{"formula": "Tl3OBr", "sg": "Pmma", "xc": "r2SCAN+rVV10", "net magnetization [μB/atom]": 0.00}
{"formula": "RbNa2Nb3O9", "sg": "Pmc21", "xc": "r2SCAN+rVV10", "hydrostatic piezoelectric coefficient dh [pC/N]": 19.3, "minimum principal converse piezoelectric coefficient d with the field along the polar axis [pC/N]": -10.9, "max. piezoelectric shear coefficient d_shear [pC/N]": 338.5, "maximum thickness-shear electromechanical coupling coefficient k² [%]": 85.0}
{"formula": "CaLuRuH6", "sg": "F-43m", "xc": "r²SCAN", "mass density [g cm⁻³]": 6.17, "decomposition energy (negative if stable) [meV atom⁻¹]": 65, "energy of cohesion [eV per atom]": 3.57, "total DOS at the Fermi energy [per eV per atom]": 0.19}
{"formula": "PdBi2", "sg": "P-3m1", "expt.": "PdBi2 (I4/mmm): volume = 24.46 Å³/atom (diffraction)", "xc": "r2SCAN+rVV10", "cell volume per atom [A^3/atom]": 25.8}